DFT results

PbTe3 (No. 123), with the lattice vectors of SnTe3; r2SCAN+SOC (remark: doubtful); electronic density of states near the Fermi level (within about 0.2 eV): 0.447 states/eV per atom
MgCuZn (Imma); r²SCAN; mean atomic volume: 14.8 A^3/atom
Mg2Sc6N (No. 225); PBEsol; E_form: -0.47 eV per atom
zinc-blende HgSe (F-43m), -2% biaxial strain in the (110) plane; r²SCAN (remark: without LO-TO splitting); ω_max(Γ): 123 cm-1; vs experiment: unstrained HgSe (F-43m): highest zone-centre phonon = 132 cm⁻¹ (far-infrared reflectivity)
SrPdPt2O6 (No. 65), (100) biaxial strain, ε = +1.5%; SevenNet-0 (machine-learned potential); lowest optical-branch frequency at the BZ center (negative for an imaginary mode): 80.31 cm-1
CdZnSeTe (I212121), at 2 GPa; HSE06; unit cell dimension a: 6.084 Å; unit-cell parameter b: 6.096 Å; cell parameter along the c axis: 11.99 Å; D_calc: 5.740 g/cc; mean nearest-neighbour distance: 2.553 Å; minimum first-shell distance around Cd: 2.663 Å
Ir2ZnAl (No. 123); r²SCAN; ρ0λ along c: 12.68 10⁻¹⁶ Ω m²
VWCo2Sb2 (No. 115); rSCAN; electronic density of states near the Fermi level (within about 0.2 eV): 0.662 states/eV per atom; spin polarization near the Fermi level: 92.50 %; largest on-site spin moment: 2.317 μ_B
LaRuAs2 (No. 166); PET-MAD-S 1.6 (machine-learned potential); mean atomic volume: 20.4 A^3/atom
Rb6H4IBr (No. 12); optB88-vdW; E_form: -0.95 eV per atom
SrCo3AlGa (No. 194); SevenNet-0 (machine-learned potential); B0: 112 GPa
Sr4S3O (No. 12); r²SCAN; average high-frequency dielectric constant: 4.271; direction-averaged n(0): 2.067
BaZrAs2 (No. 194); HSE06; E_form: -1.29 eV per atom
Ba4SiP (No. 123); HSE06; electronic density of states near the Fermi level (within about 0.2 eV): 0.553 states/eV per atom; polycrystalline shear modulus in the Voigt-Reuss-Hill approximation: 12.72 GPa; Young's modulus (Voigt–Reuss–Hill average): 33.06 GPa; elastic stiffness coefficient c11: 44.10 GPa; elastic stiffness coefficient c12: 25.64 GPa; elastic stiffness coefficient c13: 12.76 GPa
SrTiPt (No. 129); r²SCAN (remark: doubtful: two programs disagree under PBEsol); ρ0λ along c: 103.8 10⁻¹⁶ Ω m²
Eu4PtPd (No. 12); PBEsol; net spin moment: 4.69 μ_B/atom
Al2BiSbO8 (No. 71); HSE06; E_form: -1.89 eV per atom
Rb2TiCl4Br2 (No. 139); r²SCAN (remark: without LO-TO splitting); ω_max(Γ): 333 cm-1
PbCd4Te2Se3 (Cm); LDA; E_form: -0.39 eV per atom
PdSn2 (No. 225); HSE06 (remark: doubtful); electronic density of states near the Fermi level (within about 0.4 eV): 0.298 states/eV per atom
ZrP (Fm-3m); PBEsol (remark: doubtful: two programs disagree under PBEsol); electrical resistivity at 300 K: 23.1 μΩ cm
Sn2P2TeSe (No. 44); PBEsol; mean atomic volume: 24.8 A^3/atom
La6CuAuGa4 (No. 139); HSE06; B0: 55 GPa
V6Zn2C (No. 71), with the lattice vectors of V6Al2C; HSE06; electronic density of states near the Fermi level (within about 0.2 eV): 0.280 states/eV per atom
Sc5Co4Pt (No. 123); HSE06; elastic stiffness coefficient c13: 46.21 GPa; elastic stiffness coefficient c33: 181.0 GPa; elastic stiffness coefficient c44: 68.33 GPa; largest on-site spin moment: 1.526 μ_B; Hill-averaged Poisson ratio: 0.196; longitudinal wave velocity of the polycrystalline aggregate: 5.292 km s⁻¹
YZrTaO6 (No. 102); SevenNet-l3i5 (machine-learned potential); lowest optical-branch frequency at the BZ center (negative for an imaginary mode): 68.25 cm-1
Li2AlGaI8 (C2); PBEsol (remark: doubtful: it relaxed to a cell whose proportions differ from the given one's by over 8%); longitudinal wave velocity of the polycrystalline aggregate: 1.634 km s⁻¹; isotropic aggregate VS: 0.923 km s⁻¹; elastic-constant Debye temperature TD: 90.13 K
CdZn2S3 (No. 119), (001) biaxial strain, ε = +0.75%; PBEsol; effective mass of electrons: 0.15 m0
iron thiochromite (No. 12), external pressure of 12 GPa; HSE03; electronic density of states near the Fermi level (within about 0.2 eV): 0.206 states/eV per atom
BaAg2SiSe4 (No. 121); TASK; effective mass of electrons: 0.21 m0
Ta3Mo3Pt2 (No. 155); SevenNet-l3i5 (machine-learned potential); E_form: -0.39 eV per atom
Rh2Cu3Al3 (No. 189); SevenNet-l3i5 (machine-learned potential); polycrystalline shear modulus in the Voigt-Reuss-Hill approximation: 37.17 GPa; Young's modulus (Voigt–Reuss–Hill average): 102.1 GPa; elastic stiffness coefficient c11: 165.9 GPa; elastic stiffness coefficient c12: 119.0 GPa; elastic stiffness coefficient c13: 106.7 GPa; elastic stiffness coefficient c33: 218.1 GPa